Computed values

r²SCAN+rVV10 predicts that VTaNbC3 in P-3m1 (on the lattice of TiTaNbC3) has a DOS within ~0.4 eV of EF of 0.425 states/eV per atom. HSE06 predicts that Sc3LuO6 in R3, #146 has a calculated band gap Eg of 6.19 eV. HSE06 predicts that CsNa2Bi in Pmmn (remark: without LO-TO splitting) has an ω_max(Γ) of 181 cm-1. HSE06 gives Pd4SrO8 in R-3m, #166 a calculated band gap Eg of 0.00 eV. LDA gives BeZnTe2 in Pmn21 (remark: doubtful: it includes the strain energy of another functional's geometry) an E − E(P-4m2) of -4.58 meV/atom. GFN1-xTB (tight binding) predicts that MoTi3C4 in R-3m, #166 (remark: without LO-TO splitting) has an ω_max(Γ) of 575 cm-1. HSE06 predicts that scheelite VLuO4 (+2.4% equibiaxial strain in (110)) has a calculated direct gap Eg,dir of 4.061 eV. In experiments on unstrained VLuO4 (I41/amd), the band gap is 3.76 eV (optical absorption). HSE06 gives BaZnGe in P63/mmc a DOS within ~0.2 eV of EF of 0.114 states/eV per atom. HSE06+D3 predicts that HfS3 in P2_1/m, #11 (shear strain of +1.8% between the [100] and [010] directions) has a calculated direct gap Eg,dir of 1.927 eV, an elastic strain energy of 0.758 meV/atom and a tangential stress of 0.666 GPa. Experimentally, HfS3 (monoclinic ZrSe3-type, P21/m) has a smallest direct gap of 2.3 eV (nanostructure, UV-vis-NIR absorption). r²SCANh predicts that SnK2H6 in P-3m1, #164 has a calculated direct gap Eg,dir of 2.293 eV. PET-OMat-S (machine-learned potential) gives ScZn2Al3 in P6/mmm a Voigt–Reuss–Hill shear modulus of 29.78 GPa, a modulus of elasticity (Hill average) of 78.91 GPa, a C11 of 116.8 GPa, a C12 of 58.87 GPa, a C13 of 43.71 GPa and a C33 of 150.3 GPa. PET-OMat-S+D3(BJ) (machine-learned potential) gives ZrMo2O8 in C2/m (+1.12% shear strain between [100] and [010]) (remark: without LO-TO splitting) an ω_max(Γ) of 945 cm-1. EV93 predicts that AcRbS2 in P6_3/mmc, #194 has an average electron effective mass of 0.73 m_0. r2SCAN gives Sc4YN5 in Immm a bulk modulus B of 200 GPa. PET-MAD-S 1.6 (machine-learned potential) predicts that InAlBP3 in Cm (-1.2% uniaxial strain along [010]) has a volume of 18.5 Å³/atom. r2SCAN gives beta-SbO2 a formation enthalpy of -1.50 eV per atom. As measured, Sb2O4 (phase not stated) has a formation enthalpy of -209.8 kcal/mol (calorimetry). r2SCAN predicts that Sn2BaTl2Te4 in C2/m, #12 has a distance from barium to the closest atom in its first coordination shell of 3.438 Å and a longest Ba–neighbour distance in the first coordination sphere of 3.498 Å. r²SCAN+rVV10 gives NbTa3As4S4 in Pm, #6 a volume of 17.8 Å³/atom. PET-OMAD-S (machine-learned potential) predicts that Be2LiNaSb2 in P-3m1, #164 (+3.6% uniaxial deformation along [11-20], cell otherwise fixed) (remark: without LO-TO splitting) has an ω_max(Γ) of 454 cm-1. LDA predicts that Sc2CS in R-3m, #166 (using the Sc2NS cell parameters) has a DOS within ~0.2 eV of EF of 0.091 states/eV per atom. HSE12 predicts that PdHfSi in Pnma, #62 has a calculated band gap Eg of 0.00 eV. r²SCAN+SOC predicts that MgCdZn2S4 in Cm (+0.8% biaxial strain in the (001) plane) has a calculated direct gap Eg,dir of 2.459 eV. r2SCAN gives Ni2PtRuGe2 in P4mm, #99 a volume of 13.3 Å³/atom. revTPSS gives Al2Zr3Sc in P-4m2, #115 (using the ScZr3Sn2 cell parameters) a DOS within ~0.2 eV of EF of 0.862 states/eV per atom.